First-principles data

Formula & Symmetry & System & Method & Remark & Result & measured \\
\hline
TaWN2 & P-6m2 & neutral Ta vacancy, 36-atom cell & DFT-PBEsol & - & average DOS within approximately ±0.4 eV of the Fermi level 0.293 states/eV per atom & - \\
orthorhombic Ti₈CN₃ & C222 & - & DFT-PBE & - & average DOS within approximately ±0.4 eV of the Fermi level 0.511 states/eV per atom & - \\
trigonal SnPb₂CGe₂ & P3m1 & - & DFT-PBE & - & average DOS within approximately ±0.4 eV of the Fermi level 0.260 states/eV per atom & - \\
MgCu2-type ZrV₂ & - & - & DFT-PBE & - & average DOS within approximately ±0.4 eV of the Fermi level 1.807 states/eV per atom & - \\
face-centered cubic Co & - & - & DFT-PBE & - & average DOS within approximately ±0.4 eV of the Fermi level 1.138 states/eV per atom; spin polarization around the Fermi energy -69.84 %; maximum spin magnetic moment on a single atom 1.670 Bohr magnetons & Co (cubic close-packed (fcc), nanocrystalline, Fm-3m): ordered moment 1.8 μB (film, 21.6 nm, for Co, 300 K, SQUID magnetometry) \\
LiCoO2 & P4/mmm & F substituting for O (next to 2 Co and 4 Li), 25% F & optB88-vdW & - & average DOS within approximately ±0.4 eV of the Fermi level 0.820 states/eV per atom; spin polarization around the Fermi energy -50.91 %; net spin magnetic moment per cell 4.516 Bohr magnetons; maximum spin magnetic moment on a single atom 1.942 Bohr magnetons & - \\
HfZrSi2 & P21/c & - & DFT-PBEsol & - & average DOS within approximately ±0.4 eV of the Fermi level 0.291 states/eV per atom & - \\
orthorhombic Pt-Sn compound Pt₃Sn & Cmmm & point defect Al(Sn), -1.5% biaxial strain in the (110) plane, 1/8 doping & DFT-PBEsol & doubtful & average DOS within approximately ±0.4 eV of the Fermi level 0.334 states/eV per atom & - \\
monoclinic Ba₂BiSbS₆ & C2/m & - & DFT-PBE & - & average DOS within approximately ±0.4 eV of the Fermi level 0.251 states/eV per atom & - \\
monoclinic tantalum molybdenum sulfide Ta₃MoS₈ & Cm & - & r2SCAN+rVV10 & - & average DOS within approximately ±0.4 eV of the Fermi level 0.464 states/eV per atom & - \\
trigonal Ag-In-Sn compound Ag₃In₃Sn₂ & P3m1 & - & DFT (LDA) & - & average DOS within approximately ±0.4 eV of the Fermi level 0.397 states/eV per atom & - \\
eta2-AlCu & C2/m & Sn substituting for Al (next to 6 Al and 6 Cu), 1 in 15 & DFT-r2SCAN & - & average DOS within approximately ±0.4 eV of the Fermi level 0.197 states/eV per atom & - \\
hexagonal niobium molybdenum selenide NbMoSe₄ & P6̄m2 & point defect Ta(Mo), substituted fraction x = 1/4 & GFN1-xTB (tight binding) & - & average DOS within approximately ±0.4 eV of the Fermi level 0.694 states/eV per atom & - \\
ZrAl3-type Pd₃Tl & I4/mmm & - & DFT-r2SCAN & doubtful & average DOS within approximately ±0.4 eV of the Fermi level 0.377 states/eV per atom & - \\
face-centered cubic Ir & - & - & DFT (LDA) & - & average DOS within approximately ±0.4 eV of the Fermi level 0.898 states/eV per atom & - \\
TiNbC2 & R-3m & Mo substituting for Ti, 1 in 7 & DFT-PBEsol & - & average DOS within approximately ±0.4 eV of the Fermi level 0.332 states/eV per atom & - \\